DFT results

Compound	Space group	Case	Method	Result	experiment
half-Heusler ErPdBi	-	-	WC	total magnetic moment per atom 0.88 μB per atom	-
Mg2Si	Pnma	-	DFT-r2SCAN	volume 19.5 Å³ per atom	Mg2Si (Fm-3m): volume 21.34 Å³/atom (diffraction)
CsAuSe2	P4/mbm	at 2 GPa	MACE-MPA-0+D3(BJ) (machine-learned potential)	volume 29.9 Å³ per atom	-
Ga₄SnSb₂Se	I4̄2m	-	DFT-PBEsol	elastic constant C44 35.10 GPa; VRH Poisson's ratio 0.263; isotropic aggregate VP 3.999 km/s; aggregate shear-wave velocity VS 2.269 km/s; Debye temperature from elastic wave velocities 248.5 K	-